Simulation summary

At the DFT-PBEsol level, NiPdIn₂ (space group #25) shows a cell volume per atom of 16 A^3/atom.
At the DFT-r2SCAN level, a two-dimensional crystal of GaB₃N₂P₂ (-1% uniaxial strain in its plane, at right angles to a shortest lattice vector) shows a CBM depth below vacuum of 3.4 eV.
According to DFT-PBEsol, Nb₅W₄Co (space group #123) (-3% biaxial strain in the (100) plane) (remark: not the ground state; doubtful) has a near-Fermi-level density of states (DOS, window half-width ≈ 0.2 eV) of 0.757 states/eV per atom, a ΔE vs. the undeformed cell of 36.19 meV atom⁻¹ and a mean biaxial stress (tension positive) of -12.23 GPa.
According to SCAN, CsCl-type IrGa (remark: doubtful: it includes the strain energy of another functional's geometry) has an energy relative to the Pnma phase of -76.78 meV atom⁻¹.
At the PET-OMat-S (machine-learned potential) level, MnFeHfGe₂ (space group #119) shows an elastic stiffness coefficient c44 of 58.92 GPa, a VRH Poisson's ratio of 0.408, a polycrystalline longitudinal sound velocity of 4.341 km/s, a transverse sound velocity v_t of the polycrystalline aggregate of 1.713 km/s and a Θ_D (elastic) of 233.4 K.
At the TPSS level, ordered Ta₀.₅Nb₀.₅Ir₃ (space group #187) (+4.5% biaxial strain in the (0001) plane, other dimensions held) shows a near-Fermi-level density of states (DOS, window half-width ≈ 0.2 eV) of 0.446 states/eV per atom.
According to DFT-PBEsol, Fe₂Pd (space group #164) (on the lattice of Fe2Ni) has a near-Fermi-level density of states (DOS, window half-width ≈ 0.2 eV) of 1.184 states/eV per atom, a spin polarization P close to the Fermi level of -57.71 % and a maximum site-projected spin moment of 2.709 μ_B.
At the DFT-r2SCAN level, Zn₄HgS₄Te (space group #8) (remark: doubtful) shows a hole eff. mass (directional harmonic avg.) of 0.463 mₑ.
At the DFT-PBEsol level, Mn2Co2Ni5 (space group C2/m) shows a net magnetization of 1.2 μ_B/atom.
According to HSE06+D3, C₅FeO₅ (space group #15) (at 1 GPa) has a cell volume per atom of 15 A^3/atom. In experiments on C5FeO5 (C2/c) at ambient pressure, the volume is 16.01 Å³/atom (diffraction).
At the r2SCAN-L level, Mg₄PtCu₃ (space group #123) shows a near-Fermi-level density of states (DOS, window half-width ≈ 0.2 eV) of 0.307 states/eV per atom.
According to MS-PBEl, SrP (space group #225) has a calculated bandgap energy of 0.0 eV.
At the DFT-PBEsol level, ZrRuSi (space group #46) shows an enthalpy of formation of -1.0 eV/atom.
According to optPBE-vdW, Cu2Co3In3 (space group P-62m) (remark: doubtful: it includes the strain energy of another functional's geometry) has an enthalpy of formation of 0.3 eV/atom.
According to DFT-r2SCAN, In₆GaAs₆Sb (space group #160) (+2.4% biaxial strain in the (0001) plane) has a strain perpendicular to the (0001) plane of -1.316 %.
At the DFT-PBEsol level, InGaZnO4 (space group R3m) (+3% biaxial strain in the (11-20) plane, other dimensions held) shows a m_e* of 0.16 mₑ. Experimentally, unstrained InGaZnO4 (amorphous) has an electron mass of 0.34 m_e.